Simulation summary

formula, space group, method, remark, mean atomic volume [A^3/atom], measured
CaMg2, P63/mmc, r2SCAN0, -, 28.5, volume = 28.62 Å³/atom (diffraction)
B1 lithium bromide, -, DFT-PBEsol, -, 19.8, volume = 20.81 Å³/atom (diffraction)
Ag4V2O7, Pbca, B3LYP, it relaxed far from the starting structure, 17.1, -
manganese tetraboride, #14, optB88-vdW, -, 7.3, MnB4 (C2/m): volume = 7.33 Å³/atom (diffraction)
dysprosium(III) oxide, #206, PBE+D3, -, 14.9, volume = 15.01 Å³/atom (diffraction)
C15 HoIr2, -, revPBE, -, 18.2, volume = 17.60 Å³/atom (diffraction)
fluorite calcium difluoride, -, PBE0, -, 13.6, volume = 13.59 Å³/atom (diffraction)
chalcopyrite CdSnP2, I-42d, HSE06+D3, -, 24.5, -
uranium trisilicide, #221, DFT-PBE, -, 16.3, volume = 16.44 Å³/atom (diffraction)
scheelite-type PbWO4, I41/a, PBE+D3, D3 may have made this false, 15.2, "volume = 14.87 Å³/atom (1 K, diffraction)"
CaMn2O4, Pbcm, BEEF-vdW, -, 11.5, "volume = 10.84 Å³/atom (280 K, diffraction)"
perovskite potassium cobalt trifluoride, #221, HSEsol, -, 13.1, volume = 13.49 Å³/atom (diffraction)